First-principles data

hexagonal Mn5Si3 by r²SCAN+D3 -> enthalpy of formation -0.42 eV atom⁻¹; vs experiment: formation enthalpy -200.83 kJ/mol (298 K)
ClK by RPBE -> enthalpy of formation -1.95 eV atom⁻¹; vs experiment: formation enthalpy -435.9 kJ/mol, or -2.259 eV/atom (sylvite, 298 K)
chalcopyrite AgGaS2 in I-42d by r²SCAN+D3 -> enthalpy of formation -0.63 eV atom⁻¹; vs experiment: formation enthalpy -302.8 kJ/mol, or -0.7846 eV/atom (298 K, EMF)
spinel FeCr2S4 in Fd-3m by rev-vdW-DF2 -> enthalpy of formation -0.68 eV atom⁻¹; vs experiment: formation enthalpy -488.4 kJ/mol (powder, 298.15 K, solid-state galvanic cell EMF)
B2Fe2O5 in P-1 by RPBE -> enthalpy of formation -1.59 eV atom⁻¹
calcite (CCaO3) by vdW-DF-cx -> enthalpy of formation -2.37 eV atom⁻¹; vs experiment: formation enthalpy -1207 kJ/mol, or -2.502 eV/atom (marble (calcite), 298 K)
rocksalt IRb by HSEsol -> enthalpy of formation -1.63 eV atom⁻¹; vs experiment: formation enthalpy -330 kJ/mol, or -1.7 eV/atom (298 K, thermochemical table)
Fe3Y in R-3m by vdW-DF2 -> enthalpy of formation -0.13 eV atom⁻¹